DFT results

When Cu₃PSb (space group #25) is calculated with GGA-PBE, the lowest optical phonon at the zone centre (negative if imaginary) is 61.30 cm⁻¹. We ran PBE+D3(BJ) on MoReS₃Se (space group #156) (under biaxial strain of +1.5% in the (0001) plane) and found that its lattice constant a is 3.182 Å, its lattice constant c is 12.20 Å, its density is 7.098 g/cm³, its mean distance to the nearest neighbour is 2.422 Å, its shortest distance from Mo to its first shell of neighbours is 2.408 Å and its longest distance from Mo to its first shell of neighbours is 2.411 Å. When MgO₆Si₂Zn (space group #146) (uniaxially strained by -3.6% along [112̄0]) is calculated with HSE, the calculated band gap is 6.74 eV. We ran r²SCAN on ClH₂LiO (space group #63) (under biaxial strain of -0.75% in the (100) plane) (remark: doubtful) and found that its hole mass (harmonic mean over directions) is 1.581 m_e. We ran r²SCAN on MgZn3O4 (space group P3m1) (-1% biaxial strain in the (0001) plane) and found that its calculated smallest direct gap is 1.665 eV. Experiment gives Mg0.25Zn0.75O (alloy, wurtzite, P63mc) a band gap of 3.8 eV (film, 300 K, optical absorption). When Ge₄Mn₃Ru (space group #146) (P = 4 GPa) is calculated with GGA-PBE, the magnetic moment is 0.86 μB/atom. When Co₃Cu (space group #47) is calculated with MACE-MPA-0 (machine-learned potential), the formation energy is 0.10 eV/atom. When AlB₂N₃ (space group #156) (P = 1 GPa) is calculated with rev-vdW-DF2 (remark: doubtful), the density of states within about 0.4 eV of the Fermi level is 0.290 states/eV per atom. We ran HSE06@PBE on 2H-SSeW (under biaxial strain of +2% in the (0001) plane) and found that its calculated smallest direct gap is 1.946 eV. Experimentally, SSeW (alloy, P63/mmc) has an optical gap of 1.77 eV (1 layer, micro-photoluminescence peak). We ran PBE+D3(BJ) on Au₂In₃Sn (space group #160) (uniaxially strained by +0.5% along [11̄00]) and found that its density of states within about 0.2 eV of the Fermi level is 0.356 states/eV per atom. We ran PBE+D3(BJ) on HfSSe (space group P3m1) (remark: without LO-TO splitting) and found that its highest zone-center phonon is 305 cm-1. We ran GGA-PBEsol on Ge₃Si₂ (space group #160) and found that its lattice constant a is 3.938 Å, its lattice constant c is 48.18 Å, its density is 4.221 g/cm³ and its mean distance to the nearest neighbour is 2.393 Å. When Au₄In₇Sb (space group #38) (P = 2 GPa) is calculated with PET-OMAD-S (machine-learned potential), the volume is 22.9 Å³/atom. We ran HSE06@PBE on cubic rubidium zinc fluoride (under biaxial strain of +1% in the (111) plane) and found that its calculated band gap is 6.00 eV. We ran GGA-PBE on In2SeS (space group Pmn21) and found that its hole mass (harmonic mean over directions) is 0.648 m_e, its shear modulus (Hill average) is 13.85 GPa, its Young's modulus (Hill average) is 32.61 GPa, its Poisson's ratio (Hill average) is 0.177 and its longitudinal speed of sound in a polycrystal is 2.628 km/s. When CoCr₂Mn (space group #156) is calculated with PET-OMat-S (machine-learned potential), the lowest optical phonon at the zone centre (negative if imaginary) is -61.33 cm⁻¹.